{"formula": "trigonal Cd2OBr2", "sg": "P-3m1", "xc": "r²SCAN+rVV10", "net magnetic moment [μB per atom]": 0.00}
{"formula": "MoS2 containing 10^19.5 Nb atoms/cm³, grown at 1100 °C and anion richness 1 (0 = anion-poor, 1 = anion-rich)", "xc": "r²SCAN", "log10 of the holes per cm³": 19.04, "acceptor level [eV]": 0.0980, "supersaturation [eV]": -0.763}
{"formula": "podlesnoite (BaCa2(CO3)2F2)", "xc": "r²SCAN", "computed least direct gap [eV]": 5.50}
{"formula": "monoclinic HfZr2", "sg": "C2/m", "xc": "r²SCAN", "formation energy [eV per atom]": 0.01}
{"formula": "monoclinic Ba2LaNbO6", "sg": "P21/c", "xc": "r²SCAN", "density [g/cm³]": 6.18, "cohesive energy [eV/atom]": 6.44}
{"formula": "(001) monoclinic Tl2ZnO2Cl4 surface", "sg": "C2/m", "xc": "HSE06, with the vacuum from r²SCAN+rVV10", "ionisation energy by HSE06 [eV]": 8.43, "electron affinity by HSE06 at the most stable face [eV]": 5.78}
{"formula": "2H-CdI2", "xc": "r²SCAN+D4", "volume [Å³ per atom]": 36.6, "lab value": "CdI2 (P3m1): volume 35.45 Å³/atom (diffraction)"}
{"formula": "CsPt2Zn2", "sg": "I4/mmm", "case": "(001) surface, another cut", "xc": "r²SCAN+rVV10", "surface energy [J/m²]": 0.74}
{"formula": "ThPd2Ge2", "sg": "I4/mmm", "xc": "r²SCAN", "volume [Å³ per atom]": 18.9}
{"formula": "hexagonal YRhPb", "sg": "P-62m", "xc": "PBE", "density [g/cm³]": 9.94, "energy above competing phases [meV/atom]": -82, "cohesive energy [eV/atom]": 4.94, "states at Fermi level [per eV per atom]": 0.67}
{"formula": "monoclinic SnO2", "sg": "C2/m", "xc": "r²SCAN", "net magnetic moment [μB per atom]": 0.00}
{"formula": "Ba2ZnAsN", "sg": "P21/m", "xc": "r²SCAN", "computed least direct gap [eV]": 0.98}